Computed values

With BLYP, we obtain for rock-salt ZrC (space group Fm-3m) a longitudinal sound velocity of 8.03 km s⁻¹, a transverse acoustic velocity of 4.89 km s⁻¹ and a Debye temperature (ΘD) of 675 K. Experimentally, it has a longitudinal speed of sound of 8.24 km/s (298 K) and a Debye temperature of 587 K (diffraction).
With LAK, we obtain for chalcopyrite silver aluminum sulfide an a-axis lattice constant of 5.850 Å and a c-axis lattice parameter of 10.350 Å. Experiment gives it a = 5.695, c = 10.26 Å.
With HSEsol, we obtain for Si2ON2 (space group Cmc21) a shear modulus of a randomly oriented polycrystal of 101 GPa, a polycrystalline Young's modulus E of 245 GPa, an isotropic Poisson ratio ν of 0.210, an elastic stiffness coefficient c11 of 332 GPa, an elastic stiffness coefficient c12 of 86.7 GPa and an elastic stiffness coefficient c13 of 56.1 GPa. Measurements on it find a shear modulus of 92 GPa (ceramic, hot-pressed), a Young's modulus of 230 GPa (ceramic, extrapolated to zero porosity, MgO additive, ultrasonic phase comparison) and a Poisson's ratio of 0.2 (ceramic, extrapolated to zero porosity, MgO additive, ultrasonic phase comparison).
With PET-OMat (a learned potential that was trained on PBE), at its own relaxed structure and not DFT's, we obtain for CeS (space group Fm-3m) an atomic volume of 23.1 Å³ per atom. Measurements on it find a volume of 24.11 Å³/atom (diffraction).
With vdW-DF3-opt2, we obtain for CaMn2O4 (space group Pbcm) (remark: in its own antiferromagnetic order) a magnetic moment of 0.00 Bohr magnetons per atom.
Calculations on cubic potassium manganese fluoride with r²SCANh yield an E_form of -3.09 eV atom⁻¹.
With HSE06, we obtain for dolomite calcium magnesium carbonate (space group R3̄, #148) a bulk modulus of 95 GPa. Measurements on it find a bulk modulus of 94.9 GPa (dolomite, ordered, single crystal, ultrasonic).
Calculations on C15 LuFe2 (space group Fd-3m) with r2SCAN yield an energy required to separate the solid into free neutral atoms of 4.61 eV atom⁻¹.
With BLYP, we obtain for ZnMoO4 (space group P-1) a calculated minimum vertical gap between the valence and conduction bands of 3.55 eV. In experiments on ZnMoO4 (P-1), the optical gap is 3.96 eV (roughly, as the cut-off of a 2 mm thickness, at an unstated temperature, by optical transmission, on a single crystal).
With HSE06+D3, we obtain for trippkeite (copper(II) metaarsenite) an E_form of -1.05 eV atom⁻¹.
Calculations on Lu2O3 (space group Ia-3) with r²SCAN+D4 yield an elastic stiffness coefficient c33 of 250 GPa, an elastic stiffness coefficient c44 of 84.0 GPa and an elastic stiffness coefficient c66 of 84.0 GPa.
With BLYP, we obtain for chalcopyrite zinc silicon arsenide an E_form of -0.20 eV atom⁻¹. Measurements on ZnSiAs2 (I-42d) find a formation enthalpy of -92.9 kJ/mol.
Calculations on cubanite (CuFe₂S₃) (space group Pnma, #62) with B3LYP (remark: in its own antiferromagnetic order) yield a magnetic moment of 0.00 Bohr magnetons per atom.
With PBE, we obtain for body-centered orthorhombic beryllium hydride a shear modulus of a randomly oriented polycrystal of 24.4 GPa, a polycrystalline Young's modulus E of 54.1 GPa, an isotropic Poisson ratio ν of 0.107, an elastic stiffness coefficient c11 of 41.9 GPa, an elastic stiffness coefficient c12 of -0.4 GPa and an elastic stiffness coefficient c13 of 1.5 GPa.
With r²SCAN+rVV10, we obtain for TaCl₃ (tantalum trichloride) (space group C2/m, #12) a m_spin(Ta) of 0.00 μ_B.
With B3LYP, we obtain for CsLu₇S₁₁ (space group Cmce, #64) a calculated energy gap of 3.46 eV.